First-principles data

PbMoCSn (P3m1)
functional: rev-vdW-DF2
crystal density: 8.659 g/cc
⟨dNN⟩: 2.344 angstrom
a: 3.370 angstrom
c: 25.38 angstrom
Mo-site bond distance averaged over the first neighbor shell: 1.925 angstrom

W3MoO12 (Amm2), +1.2% uniaxial strain along [010]
functional: PET-MAD-S 1.6 (machine-learned potential)
volume per atom: 14.0 Å^3/atom

NbHfC2 (R-3m, no. 166)
functional: LAK
density of states N(E) averaged over approximately EF ± 0.2 eV: 0.301 states/eV per atom
average Fermi velocity: 6.819 10⁵ m/s

Al2GaInO6 (Cm, no. 8)
functional: PBE
a: 12.49 angstrom
unit cell dimension b: 3.084 angstrom
c: 5.959 angstrom
crystal density: 4.975 g/cc
⟨dNN⟩: 1.873 angstrom
β (conventional cell): 103.5 deg

VNaO2 (C2/m, no. 12)
functional: LDA+U
maximum atom-resolved spin moment: 1.765 μ_B
experimental value: ordered moment 0.98 μB (powder, for V)

ZnAgScPr (P4mm, no. 99)
functional: PBEsol
volume per atom: 20.8 Å^3/atom

TiHfSrBaO6 (F-43m, no. 216)
functional: LAK
direction-averaged hole mass mh (harmonic mean): 1.258 m_0

AlSc2N3 (P-3m1, no. 164), +2.4% uniaxial strain along [0001]
functional: GLLB-SC
theoretical Eg (direct): 3.117 eV

Ti2SrBaO6 (Fm-3m, no. 225)
functional: GLLB-SC
remark: doubtful
direction-averaged hole mass mh (harmonic mean): 1.374 m_0

monoclinic Na2CO3, +2% uniaxial strain along [001]
functional: PBEsol
remark: without LO-TO splitting
top zone-centre optical mode: 1437 cm^-1
experimental value: Na2CO3 (C2/m): highest zone-centre phonon 1425 cm⁻¹ (film, 80 K, infrared absorption)

CuAu-ordered GaAlN2 (P-4m2), +2% biaxial strain in the (001) plane
functional: GW (G0W0 from PBE)
theoretical band-gap energy: 3.90 eV

NaCl-type NaH, +1% biaxial strain in the (001) plane
functional: PET-OMat-S (machine-learned potential)
remark: without LO-TO splitting
top zone-centre optical mode: 510 cm^-1
experimental value: unstrained NaH (Fm-3m): highest zone-centre phonon 500.3 cm⁻¹ (powder, zone-centre TO phonon)

Ag2In2SeTe3 (C2)
functional: PET-MAD-S 1.6+D3(BJ) (machine-learned potential)
remark: without LO-TO splitting
top zone-centre optical mode: 194 cm^-1

GeSSe, sheet, on the lattice of SnSSe
functional: PBE
remark: doubtful
ionization potential (IP): 6.34 eV

BiP6 (C2/m, no. 12)
functional: PBEsol
ΔHf: 0.14 eV atom⁻¹

Cu6PtIr (P-6m2, no. 187)
functional: PBEsol
crystal density: 13.02 g/cc
⟨dNN⟩: 2.562 angstrom
a: 5.187 angstrom
c: 4.207 angstrom
avg. NN distance at the Ir site (12 neighbors): 2.588 angstrom

TaNbC2 (R-3m)
functional: r2SCAN
density of states N(E) averaged over approximately EF ± 0.2 eV: 0.331 states/eV per atom
average Fermi velocity: 7.668 10⁵ m/s

Te2Ta2O9 (Fdd2, no. 43)
functional: HSE06
theoretical band-gap energy: 4.07 eV

ZrHf4CN4 (R3m, no. 160), +2.4% uniaxial strain along [1-100], other dimensions held
functional: PET-OMat-S (machine-learned potential)
ΔE vs. the undeformed cell: 8.660 meV/atom
applied uniaxial stress (σ > 0 for tension): 9.469 GPa

WTiLi2O6 (R3, no. 146)
functional: PBE
direction-averaged hole mass mh (harmonic mean): 1.890 m_0

Cd2HgZn3Te6 (P3m1), P3m1 order with 10% unlike pairs
functional: PBEsol
ΔHf: -0.32 eV atom⁻¹

Ba2ZnAsBi (Ima2)
functional: MACE-MPA-0 (machine-learned potential)
bulk modulus B0: 32 GPa

WSSe, two-dimensional crystal
functional: PBEsol
theoretical band-gap energy: 0.00 eV

MoNbTa2P4 (P3m1, no. 156)
functional: LDA
theoretical band-gap energy: 0.00 eV

MnK2PI (Ima2, no. 46), +3% biaxial strain in the (100) plane
functional: PBE
remark: not the ground state
a: 6.577 angstrom
unit cell dimension b: 7.840 angstrom
c: 13.94 angstrom
crystal density: 2.689 g/cc
⟨dNN⟩: 2.966 angstrom
shortest P–X distance (X in the first shell): 2.372 angstrom

VNb2TaO10 (Pm, no. 6)
functional: MACE-MPA-0 (machine-learned potential)
volume per atom: 14.1 Å^3/atom

Al3Ni (R-3m, no. 166)
functional: EAM (force field)
remark: doubtful: it relaxed to a cell whose proportions differ from the given one's by over 8%
volume per atom: 15.3 Å^3/atom

GaAlWO6 (P-421m), +0.5% biaxial strain in the (001) plane
functional: PBE
ΔE vs. the undeformed cell: 0.383 meV/atom
mean in-plane stress σ∥ (positive = tensile): 1.768 GPa

Bi2O2Se (I4/mmm, no. 139), +3.6% biaxial strain in the (110) plane
functional: PBE
volume per atom: 20.6 Å^3/atom
experimental value: unstrained Bi2O2Se (I4/mmm): volume 18.49 Å³/atom (diffraction)

K2SrH2Br2 (P4/mmm)
functional: PBE+D3(BJ)
volume per atom: 31.4 Å^3/atom

AlSc2YN4 (I4/mmm, no. 139)
functional: mBJ
average electron effective mass: 0.39 m_0

Fe3Pt6Ni2Ag (C2/m)
functional: EAM (force field)
volume per atom: 13.2 Å^3/atom